Simulation summary

1. rhombohedral K₃SbSe₄ (space group R3c): HSE06@PBE (remark: doubtful) calculated widest gap near the Fermi level 2.342 eV
2. orthorhombic CrGe₂Se₂S (space group Immm): WC magnetic moment 0.67 μB per atom
3. Ga2PAs (space group P3m1), neutral P vacancy, 36-atom cell: RPBE calculated widest gap near the Fermi level 0.357 eV, calculated gap between filled and empty levels 0.000 eV; vs expt.: undoped Ga2PAs (alloy, F-43m): band gap = 2.0 eV (300 K)
4. Mo, thin film exposing the (110) face, thickness ~9 Å, Ta replacing the outermost Mo atoms: DFT-r2SCAN work function 4.86 eV
5. rhombohedral AuLiF₆ (space group R-3), Ni dopant on an Au site, 1-in-4 replacement: DFT-r2SCAN net spin moment of the cell 1 μB, largest spin moment on one atom 0.434 μB
6. trigonal ZnMgO₂ (space group P3m1), neutral interstitial H, -1.5% biaxial strain in the (0001) plane, 36-atom supercell: DFT-PBEsol calculated widest gap near the Fermi level 1.642 eV, calculated gap between filled and empty levels 0.000 eV; vs expt.: ZnMgO2 (alloy, P63mc): band gap = 4.5 eV (film)
7. rhombohedral CdCl₂ (space group R-3m), 2D slab, 2 layers thick: DFT (LDA) calculated smallest direct gap 3.557 eV; vs expt.: bulk CdCl2 (R-3m): band gap = 6.4 eV (single crystal, near-normal-incidence reflectance)
8. TiSi2-type TiGe₂: PET-OMat-S (machine-learned potential) volume 16.2 Å³ per atom; vs expt.: volume = 15.97 Å³/atom (diffraction)